[DFT (r2SCAN)] In₃AlO₆ [#206], (111) slab: E_surf = 1.00 J/m2
[Boltzmann equation in the hybrid HSE06] BaSr₂Y₂Cu₂PtO₁₀ [#8] (remark: without scattering by spins): HSE06 Boltzmann-transport lattice thermal conductivity anisotropy (highest/lowest direction) at room temperature = 1.56, HSE06-BTE phonon thermal conductivity at room temperature, minimised over all directions = 1.53 W/mK, mean phonon thermal conductivity at room temperature from Boltzmann transport with the HSE06 hybrid functional = 2.06 W/mK, orientation-averaged phonon thermal conductivity at room temperature for a crystallite size of 50 nm, calculated with the HSE06 hybrid functional = 1.6 W/mK
[DFT (r2SCAN)] Hf2NbIn [Cmcm]: bulk modulus B0 = 122 GPa
[r2SCAN+rVV10] Ti₂Sn [#194]: redness minus yellowness (a* − b*) = -8.4
[r2SCAN+rVV10] CdI2-type SiS2 [P-3m1]: total magnetic moment per atom = 0.00 μB per atom
[DFT (r2SCAN)] 2H-copper scandium oxide: cell volume per atom = 12.7 A^3/atom [experiment: volume = 12.78 Å³/atom (200 K, diffraction)]
[DFT (r2SCAN)] wolframite-type nickel(II) tungstate: calculated band gap = 2.17 eV [experiment: band gap = 3.0 eV (monoclinic wolframite, powder, 300 K, optical absorption)]
[r2SCAN+rVV10] Na3BiO(OH)4·2H2O [P-1]: total magnetic moment per atom = 0.00 μB per atom
[r2SCAN+rVV10] Sc₇As₂Te₂ [#44]: bulk modulus B0 = 82 GPa
[r2SCAN+U] MnBO3 [C2/c]: highest magnetic moment on any atom = 3.41 μ_B, volume magnetization μ0M = 1.02 T, E(lowest non-FM order) − E(FM) = 8 meV per magnetic atom
[DFT (r2SCAN)] La7Rh5 [Cm]: cell volume per atom = 27.5 A^3/atom
[DFT (r2SCAN)] rock-salt lanthanum monoselenide: bulk resistivity at room temperature = 22.1 μΩ cm [experiment: resistivity = 50 μΩ cm (NaCl type)]
[DFT (r2SCAN)] Sm₄RhIn [#216], (311) slab: E_surf = 1.11 J/m2
[Eliashberg theory (on r2SCAN's linear response, with PBEsol's spin-orbit correction)] Na₂Au₂Sn [#15]: electron–phonon coupling constant times mean square phonon energy (r2SCAN, including any spin–orbit correction) = 38 meV², r2SCAN logarithmically averaged phonon energy ħω_log, with the spin-orbit coupling correction if any = 4.9 meV
[DFT (r2SCAN)] ZrW₇ [#123]: cell volume per atom = 16.4 A^3/atom
[PBEsol+DMFT at 600 K with no U on the anions, paramagnetic, from the conductivity under 0.5 eV] Bi₅Fe₂O₁₂ [#12], double counting: following, bands: pbesol, kelvin: 600, wavelength: 633 (remark: as a metal, which may be false): effective plasma frequency ωp from the DMFT optical spectral weight below 0.5 eV = 1.16 eV
[DFT (r2SCAN)] HfTa3C4 [Cmmm]: total magnetic moment per atom = 0.00 μB per atom
[hybrid DFT (HSE06)] SnV₃O₉ [#2], temperature: 300: Γ_4ph/Γ_total of heat-carrying modes (300 K, BTE, HSE06) = 25.5 %, phonon mean free path at 50% cumulative lattice thermal conductivity at room temperature (BTE, HSE06) = 39.2 nm
[DFT (r2SCAN)] Ti₂Nb₂C₃ [#12], (201) slab: E_surf = 2.66 J/m2
[DFT (r2SCAN)] CuNbO₃ [#12], gap: HSE06, wavelength: 589, thickness: 500: calculated EP at the smallest direct gap = 0.04 eV
[Meep, on r2SCAN] Ba₁₀Bi₄O₃ [#139]: contrast for dense lines and spaces on the mask = 95.1 %, mask-induced best-focus difference between two pitches = 12.8 nm
[DFT (r2SCAN)] LiTbS₂ [#166] (remark: 4f moments left out): total magnetic moment per atom = 0.00 μB per atom
[r2SCAN+rVV10] Hg2Cd2ZnTe5 [C2]: cell volume per atom = 33.2 A^3/atom
[Boltzmann equation in r2SCAN, with H's mass set to 4.7] lithium hexahydroaluminate [#148], temperature: 300, mass of: H, mass: 4.7: relative coherence contribution to the lattice thermal conductivity at room temperature (BTE, r2SCAN, one element's mass changed) = 17.60 %, r2SCAN BTE 4ph share of heat-carrying phonon scattering at room temperature with mass substitution on one element = 8.8 %, mean free path Λ50 at which the normalized cumulative κ_lat reaches 0.5 (r²SCAN BTE, one element's mass modified, T = 300 K) = 17.3 nm, a-axis lattice thermal conductivity κ_lat at room temperature with mass substitution on one element (r2SCAN, phonon BTE) = 4.47 W/mK, κl,b (300 K, BTE, r2SCAN, mass substitution on one element) = 4.47 W/mK, c-axis lattice thermal conductivity at room temperature from the Boltzmann transport equation in r2SCAN with the atomic mass of one element altered = 4.57 W/mK